DFT results

crystal; space group; system; functional; remark; result; experiment
C8H6N2S6; P2_1/c; -; rVV10; -; theoretical direct gap E_g,dir 0.613 eV; -
ordered Cd0.2Hg0.6Mg0.2Se; Imm2; under 1.5 GPa pressure; r²SCAN; -; "longest Cd–neighbour distance in the first coordination sphere 2.634 Å; volume change -2.760 %"; -
Np1 Si1; P2_1/m; +4.5% isotropic strain within the (100) plane; GGA-PBEsol; doubtful: this method may have relaxed the cell to another structure than the given one; "unit-cell parameter a 4.668 Å; lattice constant b 3.742 Å; c-axis lattice parameter 8.985 Å; ρ 11.22 g/cc; avg. NN distance r_NN 2.676 Å; minimum first-shell coordination distance d_min of Np 2.882 Å"; -
F1 H1 Mg1; Pmn2_1; -; G0W0+BSE; -; "electron–hole binding energy of the lowest direct excitonic state 1.039 eV; lowest dipole-allowed exciton energy 6.919 eV; strong optical absorption onset E_onset at 10 μm⁻¹ 6.682 eV; reflectivity at 589 nm 5.702 %; refractive index n (λ = 589 nm) 1.627; refractive index n (λ = 193 nm) 2.597"; -
Cd7 S1 Te6; I-4m2; -; PET-OMat-S (machine-learned potential); -; "arithmetic mean of the Voigt and Reuss shear moduli 14.18 GPa; aggregate Young's modulus Y (VRH) 37.64 GPa; second-order elastic constant C11 59.28 GPa; second-order elastic constant C12 19.27 GPa; second-order elastic constant C13 30.59 GPa; second-order elastic constant C33 47.70 GPa"; -
Ti5In; Cmmm; +1.5% uniaxial strain along [010], other dimensions held; AM05; -; density of states within about 0.2 eV of the Fermi energy 1.396 states/eV per atom; -
Sc2Se2Te; Immm; +1% biaxial strain in the (001) plane, other dimensions held; DFT-LDA; -; theoretical electronic band gap 0.33 eV; -
Ta3TiCr2Pt2; I4mm; -; MACE-MPA-0 (machine-learned potential); -; wavenumber of the lowest-lying optical phonon at the Brillouin zone centre (negative if imaginary) -40.05 cm⁻¹; -
Ga2 Nb1 V2; P4/mbm; uniaxial strain ε = -2.4% along [110]; GGA-PBEsol; -; "density of states within about 0.2 eV of the Fermi energy 0.497 states/eV per atom; strain energy E_s 6.530 meV/atom; longitudinal stress in uniaxial tension (+) or compression (−) -6.100 GPa"; -
Pt2PN3; P21; -; PET-MAD-S 1.6 (machine-learned potential); without LO-TO splitting; highest optical phonon frequency at Γ 886 cm⁻¹; -
As2 U1; P4/nmm; -; MACE-MPA-0 (machine-learned potential); -; atomic volume 21.2 Å3/atom; volume 21.15 Å³/atom (diffraction)
B2 C1 Pu1; R-3m; +1.5% isotropic strain within the (10-10) plane; GGA-PBEsol; -; atomic volume 11.1 Å3/atom; -